How well do first-principles methods describe Ba2PdF6 (Cmce)?

Volume: lab: 18.02 Å³/atom (diffraction) | calculated: r²SCAN 18.22 Å³/atom; r2SCAN+rVV10 16.08 Å³/atom